Computed values

[PET-OMat-S (machine-learned potential)] Co2Cu2Al (space group I4/mmm, no. 139) (remark: without LO-TO splitting): highest Γ-point phonon frequency = 319 cm⁻¹
[DFT-PBEsol] Lu3CuO6 (space group P-1), +3% uniaxial strain along [100], other dimensions held (remark: without LO-TO splitting): highest Γ-point phonon frequency = 615 cm⁻¹
[AM05] antiperovskite Sr3PbO (remark: without LO-TO splitting): highest Γ-point phonon frequency = 249 cm⁻¹
[GFN1-xTB (tight binding)] Pb3SnSe4 (space group R-3m) (remark: without LO-TO splitting): highest Γ-point phonon frequency = 202 cm⁻¹
[DFT-r2SCAN] GeGa2O4 (space group Ama2, no. 40), +1% isotropic strain within the (010) plane (remark: without LO-TO splitting): highest Γ-point phonon frequency = 876 cm⁻¹
[PET-OMat-S (machine-learned potential)] LiScAuIn (space group F-43m, no. 216) (remark: without LO-TO splitting): highest Γ-point phonon frequency = 332 cm⁻¹
[DFT-r2SCAN] NbCrCo (space group Imma, no. 74), 3 GPa (remark: without LO-TO splitting): highest Γ-point phonon frequency = 336 cm⁻¹
[PET-MAD-S 1.6 (machine-learned potential)] CsScBiH (space group P3m1, no. 156) (remark: without LO-TO splitting): highest Γ-point phonon frequency = 1389 cm⁻¹
[DFT-PBEsol] Eu2Fe4AsP3 (space group Amm2, no. 38) (remark: without LO-TO splitting): highest Γ-point phonon frequency = 423 cm⁻¹
[DFT-r2SCAN] Cd4S2SeTe (space group R3m, no. 160) (remark: without LO-TO splitting): highest Γ-point phonon frequency = 287 cm⁻¹
[optPBE-vdW] Bi2STeBr2 (space group P3m1, no. 156), same cell size and shape as Bi2STeCl2 (remark: without LO-TO splitting): highest Γ-point phonon frequency = 238 cm⁻¹
[PET-OMat-S (machine-learned potential)] Cs3AuF6 (space group P-1, no. 2), 4 GPa (remark: without LO-TO splitting): highest Γ-point phonon frequency = 572 cm⁻¹
[DFT-HSE06] BaLaRh2Ge2 (space group P4mm) (remark: doubtful: it relaxed to a cell whose proportions differ from the given one's by over 8%; without LO-TO splitting): highest Γ-point phonon frequency = 249 cm⁻¹
[DFT-HSE06] cubic CaSiO3 perovskite (space group Pm-3m), +1.5% biaxial strain in the (110) plane (remark: without LO-TO splitting): highest Γ-point phonon frequency = 729 cm⁻¹
[DFT-PBEsol] TiNb (space group Fd-3m, no. 227) (remark: without LO-TO splitting): highest Γ-point phonon frequency = 231 cm⁻¹
[PET-OMAD-S (machine-learned potential)] palladium diselenide (PdSe2) (space group Pa-3, no. 205), 16 GPa (remark: without LO-TO splitting): highest Γ-point phonon frequency = 253 cm⁻¹ [measured: PdSe2 (orthorhombic puckered pentagonal layered, Pbca) at ambient pressure: highest zone-centre phonon 271.5 cm⁻¹ (300 K, Raman)]
[DFT-PBEsol] Ga5P3Sb2 (space group R3m), +3% biaxial strain in the (11-20) plane (remark: without LO-TO splitting): highest Γ-point phonon frequency = 333 cm⁻¹
[PET-OMAD-S (machine-learned potential)] K2MgHfTe4 (space group I-42m, no. 121) (remark: without LO-TO splitting): highest Γ-point phonon frequency = 251 cm⁻¹
[MACE-MPA-0 (machine-learned potential)] chalcopyrite magnesium germanium phosphide, 1.5 GPa (remark: without LO-TO splitting): highest Γ-point phonon frequency = 356 cm⁻¹
[DFT-PBEsol] Cs5AuO2Te (space group P4/mmm, no. 123) (remark: without LO-TO splitting): highest Γ-point phonon frequency = 573 cm⁻¹
[PET-OMAD-S (machine-learned potential)] Cd5SSe3Te (space group R3m, no. 160), 4 GPa (remark: without LO-TO splitting): highest Γ-point phonon frequency = 301 cm⁻¹
[PET-OMAD-S+D3(BJ) (machine-learned potential)] SnCl3 (space group C2/m, no. 12), 8 GPa (remark: doubtful: the cells may differ in a second way, such as a distortion that only some of them made, so their differences needn't come from the stated change; without LO-TO splitting): highest Γ-point phonon frequency = 385 cm⁻¹
[DFT-r2SCAN] BaSbAsO6 (space group P312, no. 149) (remark: without LO-TO splitting): highest Γ-point phonon frequency = 701 cm⁻¹
[DFT-PBEsol] WSi3C4 (space group Amm2, no. 38) (remark: without LO-TO splitting): highest Γ-point phonon frequency = 799 cm⁻¹
[DFT-PBEsol] Li6SbO5I (space group F-43m, no. 216), same cell size and shape as Li6PO5I (remark: without LO-TO splitting): highest Γ-point phonon frequency = 763 cm⁻¹
[DFT-r2SCAN] LiScPb2O6 (space group R3, no. 146), +1.6% strain along the [11-20] axis, no transverse cell relaxation (remark: without LO-TO splitting): highest Γ-point phonon frequency = 578 cm⁻¹
[DFT-HSE06] MgZrIrRh (space group F-43m) (remark: without LO-TO splitting): highest Γ-point phonon frequency = 306 cm⁻¹
[DFT-r2SCAN] Y2Ni2Te (space group P-6m2, no. 187), +2% isotropic strain within the (0001) plane (remark: without LO-TO splitting): highest Γ-point phonon frequency = 209 cm⁻¹
[HISS] B2 CoFe (space group Pm-3m, no. 221), -1.2% isotropic strain within the (110) plane (remark: without LO-TO splitting): highest Γ-point phonon frequency = 303 cm⁻¹
[PET-OMat-S (machine-learned potential)] YAu2Tl (space group Fm-3m, no. 225) (remark: without LO-TO splitting): highest Γ-point phonon frequency = 92 cm⁻¹
[DFT-r2SCAN] Cs2SnBrCl3I2 (space group Fmm2, no. 42), +2% isotropic strain within the (100) plane (remark: without LO-TO splitting): highest Γ-point phonon frequency = 275 cm⁻¹
[DFT-PBEsol] Al3BN2As2 (space group Cm, no. 8) (remark: without LO-TO splitting): highest Γ-point phonon frequency = 795 cm⁻¹